{"compound": "tetragonal Mn2LaSi2(1 0 1) surface", "space_group": "I4/mmm", "system": "film 11.1 angstroms in thickness", "method": "BLYP", "near-Fermi-level density of states (DOS, window half-width ≈ 0.2 eV) [states/eV per atom]": 0.846, "spin polarisation near the Fermi level [%]": -3.27, "maximum site-projected spin moment [μB]": 2.583}
{"compound": "rhombohedral BiI3", "system": "two-dimensional crystal, 1 monolayer", "expt.": "BiI3 (R-3): ionisation energy = 6.3 eV (film, ultraviolet photoelectron spectroscopy)", "method": "PBE+D3(BJ)", "ionization potential (IP) [eV]": 6.46}
{"compound": "Nb2CS2", "system": "two-dimensional crystal", "method": "GGA-PBEsol", "near-Fermi-level density of states (DOS, window half-width ≈ 0.4 eV) [states/eV per atom]": 0.267}
{"compound": "rhombohedral AlGaSe3", "space_group": "R32", "method": "GGA-PBEsol", "enthalpy of formation [eV atom⁻¹]": -0.62}
{"compound": "Y3ScPt4Bi4", "space_group": "P-43m", "method": "LDA", "volume per atom [Å³ per atom]": 23.5}
{"compound": "cubic CdSr", "space_group": "Pm-3m", "system": "point defect K_Sr, on 1 of 16 sublattice sites", "method": "optB88-vdW", "near-Fermi-level density of states (DOS, window half-width ≈ 0.4 eV) [states/eV per atom]": 0.748}
{"compound": "MgHgS2", "space_group": "R3m", "system": "(11-20) surface, 6.2 Å film", "method": "revPBE", "remark": "doubtful: it includes the strain energy of another functional's geometry", "surface formation energy [J/m^2]": 0.37}
{"compound": "monoclinic ordered W0.75Mo0.25Si2", "space_group": "P2/m", "system": "point defect In_Si (site 1 of 4), 6.25% In-doped", "method": "r²SCAN", "remark": "doubtful", "near-Fermi-level density of states (DOS, window half-width ≈ 0.4 eV) [states/eV per atom]": 0.171}
{"compound": "monoclinic Al3CuHf2", "space_group": "Cm", "system": "neutral point defect V_Al (next to 2 Al and 1 Cu), 36-atom supercell, elemental reference states", "method": "GGA-PBEsol", "formation enthalpy [eV]": 2.45}
{"compound": "rock salt AlN(1 1 0) surface", "system": "film 5.7 angstroms in thickness", "expt.": "AlN (wurtzite, P63mc): electron affinity = 1.9 eV (298 K)", "method": "GGA-PBEsol", "electron affinity [eV]": 3.86}
{"compound": "cubic CdLi3(1 1 0) surface", "space_group": "Fm-3m", "system": "film 4.7 angstroms in thickness", "method": "PBE+D3", "computed band gap [eV]": 0.00}
{"compound": "monoclinic ordered Na0.5Li1.5S3", "space_group": "Cm", "method": "GGA-PBE", "remark": "doubtful: it includes the strain energy of another functional's geometry", "enthalpy of formation [eV atom⁻¹]": -0.68}
{"compound": "orthorhombic ordered Sr0.5Ca0.5H2(0 1 0) surface", "space_group": "Pmc21", "system": "film 20.8 angstroms in thickness", "method": "LDA", "electron affinity [eV]": 1.42}
{"compound": "rhombohedral FeNi(10-10) surface", "space_group": "R-3m", "system": "film 3.6 angstroms in thickness", "method": "GGA-PBE", "near-Fermi-level density of states (DOS, window half-width ≈ 0.2 eV) [states/eV per atom]": 1.212, "spin polarisation near the Fermi level [%]": -71.29, "maximum site-projected spin moment [μB]": 2.904}
{"compound": "rhombohedral ordered In0.5Ga0.5S", "space_group": "R3m", "system": "two-dimensional crystal, 3 layers thick", "method": "PBE+D3(BJ)", "⟨dNN⟩ [angstrom]": 2.443, "vertical distance between the top and bottom atoms [angstrom]": 20.68, "average layer spacing d_avg [angstrom]": 7.874}
{"compound": "monoclinic InRbBr4", "space_group": "P21/c", "method": "r²SCAN", "average distance d_avg from Rb to the 6 nearest atoms [angstrom]": 3.529}